Task: estimate the r2SCAN result for SrAgO2 (P4/mmm).
Answer: transparency bandwidth above the lowest plasmon energy 0.00 eV, hyperbolic window width ΔE 1.74 eV, CIELAB chroma C*_ab 35, color coordinate L* 58, redness (a*) 27 and b* component in CIE L*a*b* color space 22

Task: estimate the r²SCAN+rVV10 result for SrHBr (P4/nmm).
Answer: cell volume per atom 21.3 Å^3/atom
In the lab, it shows a volume of 21.99 Å³/atom (diffraction).

Q: What does r²SCAN+rVV10 give for Zn(OH)I (Cc)?
A: The maximum thickness-extensional electromechanical coupling k_t² is 1.7 %, the d_33,max is 6.4 pC/N, the highest longitudinal piezoelectric stress constant is 0.19 C/m², the maximum effective transverse piezoelectric coefficient e31,f is 0.11 C/m², the g_33,max is 144.7 mV m/N and the maximum energy harvesting figure of merit e31,f²/ε is 0.3 GPa.

Q: What does r2SCAN give for TaO(PO4) (P4/n)?
A: The heat of formation is -2.79 eV per atom.

Task: estimate the linear response in PBEsol result for NaSrHg2Sn2 (P-6m2).
Answer: electron-phonon coupling strength 0.89

Q: What does HSE06 give for Dy3WO6(BO3) (P63) (remark: 4f levels left out)?
A: The calculated band gap is 4.88 eV.

Task: estimate the HSE06 result for PbO (I4/mmm).
Answer: calculated minimum direct band gap 2.87 eV, density 6.34 g/cc and formation energy with respect to competing phases 12 meV atom⁻¹
Experiment gives PbO (P4/nmm) a smallest direct gap of 2.84 eV (300 K, optical absorption). Experiment gives PbO (phase not stated) a density of 9.5 g/cm³ (293 K).

Task: estimate the r²SCAN+rVV10 result for Nd3AgSiS7 (P63).
Answer: density 5.02 g/cc and formation energy with respect to competing phases -38 meV atom⁻¹

Task: estimate the r2SCAN result for KTaS2 (R-3m).
Answer: heat of formation -1.18 eV per atom

Q: What does PBEsol give for rock-salt LuBi (Fm-3m)?
A: The electrical resistivity at 300 K is 20.2 μΩ·cm.
Measurements on it find a resistivity of 21.6 μΩ cm (single crystal, 300 K, four-probe).

Task: estimate the r²SCAN+rVV10 result for GaGeSe (R-3m).
Answer: cell volume per atom 24.0 Å^3/atom

Task: estimate the r2SCAN result for YPaAl2C3 (P2/m).
Answer: cell volume per atom 14.3 Å^3/atom

Task: estimate the r2SCAN result for Ca(SCN)2 (P21/c).
Answer: calculated minimum direct band gap 4.03 eV

Q: What does PBEsol give for Y3InN (Pm-3m)?
A: The square-wire resistivity ρ (w = 8 nm, T = 300 K) is 48.0 μΩ·cm.

Task: estimate the phonons alone in r²SCAN, at 300 K result for NiCuSn2 (P63/mmc).
Answer: mean free path of conduction electrons at room temperature with the r2SCAN meta-GGA 17.7 nm

Q: What does r2SCAN give for HfTaC2 (R-3m)?
A: The magnetic moment is 0.00 μB per atom.

Q: What does PBEsol give for ThC2 (I4/mmm)?
A: The magnetic moment is 0.00 μB per atom.

Q: What does r²SCAN+rVV10 give for Ag5SbSe4Br2 (Amm2)?
A: The density is 6.20 g/cc, the formation energy with respect to competing phases is 28 meV atom⁻¹ and the cohesive energy of the solid is 2.94 eV per atom.

Q: What does r²SCAN+rVV10 give for InSnPS (P3m1)?
A: The heat of formation is -0.34 eV per atom.

Task: estimate the PBEsol's bands and phonons, by Fröhlich's formula result for CdZnS2 (P-4m2).
Answer: larger of the electron and hole Fröhlich coupling constants 0.9

Q: What does a learned potential, harmonic, on a structure that the potential relaxed and DFT didn't give for SrAg4As2 (R-3m)?
A: The frequency of the softest zone-centre optic mode with a machine-learning interatomic potential (negative when imaginary) is 55 cm^-1, the highest zone-centre mode wavenumber from an ML force field neglecting LO/TO splitting is 162 cm^-1, the MLIP-predicted frequency of the softest cell-doubling mode (negative for an unstable mode) is -25 cm^-1, the MLIP minimum phonon frequency ω_min (negative if imaginary, otherwise 0) is -25 cm^-1 and the highest phonon wavenumber calculated with a machine-learning force field is 190 cm^-1.

Task: estimate the r2SCAN result for AcTaO4 (Cmc21).
Answer: magnetic moment 0.00 μB per atom

Task: estimate the PBEsol result for Sc3Ga3Al2O12 (Ia-3d).
Answer: total (electronic + ionic) dielectric constant 20.9

Task: estimate the r2SCAN result for Bi2SeS2 (P3m1).
Answer: high-frequency dielectric constant ε_∞ 11.11, wavenumber of the lowest optical phonon at the Γ point 38 cm^-1, frequency of the highest optical mode at the Γ point (LO–TO splitting included) 255 cm^-1 and average frequency ω_avg of the polar lattice vibrations 89 cm^-1

Q: What does PBE give for KBa2Au3 (P-3m1) (wavelength: 633, thickness: 10)?
A: The lowest plasma energy E_p over electric-field directions is 3.60 eV, the reflectance R at λ = 633 nm is 26 %, the plasmonic quality factor −ε_1/ε_2 at 633 nm is 0.11, the color coordinate L* is 48, the redness (a*) is 16 and the b* component in CIE L*a*b* color space is -23.

Task: estimate the PBEsol result for Li3CoNi3Al7 (R3m).
Answer: heat of formation -0.48 eV per atom

Q: What does r2SCAN give for Li2Sc3O5 (C2/m)?
A: The lowest plasma energy E_p over electric-field directions is 2.29 eV, the solar absorption efficiency of a flat surface is 63 % and the visible light transmission (VLT) at 200 nm film thickness is 13 %.

Q: What does r2SCAN give for ZrTaCN (R3m)?
A: The heat of formation is -1.09 eV per atom.

Task: estimate the r²SCANh result for chalcopyrite CuGaS2.
Answer: cell volume per atom 18.6 Å^3/atom
As measured, it has a volume of 18.75 Å³/atom (diffraction).

Task: estimate the PBEsol result for SrCdZnO3 (Cc).
Answer: magnetic moment 0.00 μB per atom

Task: estimate the HSE06 result for K2BaW2O8 (R-3m).
Answer: calculated band gap 6.46 eV

Q: What does r²SCAN, at 300 K with vibrations give for Nb5Co3B10 (C2/m)?
A: The equilibrium volume at room temperature (r2SCAN + phonons) is 9.52 Å^3/atom.